{"compound": "monoclinic Al2GaInP4", "space_group": "Cm, #8", "method": "HSE06@PBE", "calculated band gap [eV]": 2.17}
{"compound": "PdSeO3", "system": "sheet, +3% biaxial strain in its plane", "method": "PBEsol", "energy relative to the unstrained cell [meV/atom]": 1.891, "mean in-plane stress, positive in tension [N/m]": 0.513}
{"compound": "monoclinic C3Pb3Si2", "space_group": "Pm, #6", "method": "PBE+D3", "density of states within about 0.2 eV of the Fermi level [states/eV per atom]": 0.294}
{"compound": "Zn2SnTe3", "space_group": "P3m1", "method": "r2SCAN", "hole mass (harmonic mean over directions) [m_e]": 0.363}
{"compound": "orthorhombic AlB3N4", "space_group": "Pmm2, #25", "method": "rev-vdW-DF2", "energy of formation [eV per atom]": -1.11}
{"compound": "rhombohedral AsBrZn2", "space_group": "R3m, #160", "system": "applied [0001]–[1-100] shear of +1.5%", "method": "optB88-vdW", "energy relative to the unstrained cell [meV/atom]": 0.138, "shear stress [GPa]": 0.085}
{"compound": "B20 MnSi", "space_group": "P213", "system": "-1.2% uniaxial strain along [110]", "method": "PBEsol", "density [g/cm³]": 6.210, "mean distance to the nearest neighbour [Å]": 2.256, "shortest distance from Si to its first shell of neighbours [Å]": 2.248, "longest distance from Si to its first shell of neighbours [Å]": 2.770, "mean transverse strain [%]": 0.263, "experimental value": "unstrained MnSi (cubic, P213): density = 5.85 g/cm³ (theoretical density)"}
{"compound": "orthorhombic Se2SiTi", "space_group": "Pmm2, #25", "system": "in the unit cell of TiSiS2", "method": "rev-vdW-DF2", "density of states at the Fermi level [states/eV per atom]": 0.488, "mean Fermi velocity [10⁵ m/s]": 3.122}
{"compound": "LiGaAsCl", "space_group": "I212121", "system": "-1% biaxial strain in the (010) plane", "method": "PBEsol", "energy relative to the unstrained cell [meV/atom]": 0.687, "mean in-plane stress, positive in tension [GPa]": -0.447}
{"compound": "AlCTi2 MAX phase", "method": "LAK", "remark": "doubtful: it includes the strain energy of another functional's geometry", "energy of formation [eV per atom]": -0.76}
{"compound": "δ′-Al3Li", "space_group": "Pm-3m, #221", "method": "PBE", "density of states within about 0.2 eV of the Fermi level [states/eV per atom]": 0.317, "mean Fermi velocity [10⁵ m/s]": 11.98}
{"compound": "HfGeO4", "space_group": "Pmmm", "system": "at 5 GPa", "method": "PBEsol", "hole mass (harmonic mean over directions) [m_e]": 1.894}
{"compound": "trigonal GaIn5N6", "space_group": "P3m1, #156", "system": "uniaxially strained by +1% along [0001], zero transverse strain", "method": "PBE", "calculated band gap [eV]": 0.00}
{"compound": "MoSSe3Te2W2", "system": "ultrathin sheet, -0.75% in-plane biaxial strain", "method": "Stillinger-Weber (force field)", "energy relative to the unstrained cell [meV/atom]": 1.480, "mean in-plane stress, positive in tension [N/m]": -0.996}
{"compound": "hexagonal CF5Y3", "space_group": "P-62m, #189", "method": "PET-MAD-S 1.6 (machine-learned potential)", "energy of formation [eV per atom]": -3.17}
{"compound": "tetragonal AgInO6Si2", "space_group": "I-42m, #121", "method": "r2SCAN", "mean electron mass [electron masses]": 0.39}
{"compound": "rhombohedral ordered Nb0.75Ta0.25C", "space_group": "R-3m, #166", "method": "PBEsol", "density of states within about 0.2 eV of the Fermi level [states/eV per atom]": 0.379}
{"compound": "trigonal ordered ZnSe0.5Te0.5", "space_group": "P3m1, #156", "method": "PET-OMAD-S (machine-learned potential)", "volume [Å³ per atom]": 25.2}
{"compound": "orthorhombic EuO9Ti4", "space_group": "Pmmn, #59", "method": "PBE+U", "volume [Å³ per atom]": 13.4}
{"compound": "rhombohedral CaGeS2", "space_group": "R-3m, #166", "method": "PBEsol", "remark": "without LO-TO splitting", "top optical phonon [cm⁻¹]": 259}
{"compound": "rhombohedral K2LiO6Os2", "space_group": "R-3, #148", "method": "PBE", "largest spin moment on one atom [μB]": 0.373}
{"compound": "tetragonal Co2Cu3Ni", "space_group": "P4/mmm, #123", "method": "EAM (force field)", "shear modulus (Hill average) [GPa]": 66.12, "Young's modulus (Hill average) [GPa]": 172.4, "elastic constant C11 [GPa]": 265.4, "elastic constant C12 [GPa]": 59.89, "elastic constant C13 [GPa]": 120.5, "elastic constant C33 [GPa]": 187.0}
{"compound": "trigonal Hg4S2SeTe", "space_group": "P3m1, #156", "method": "PBEsol", "remark": "without LO-TO splitting", "top optical phonon [cm⁻¹]": 255}
{"compound": "cubic Te", "space_group": "Pm-3m, #221", "system": "-3% uniaxial strain parallel to [110]", "method": "PBEsol", "volume [Å³ per atom]": 31.2, "experimental value": "unstrained Te (P3121): volume = 33.99 Å³/atom (diffraction)"}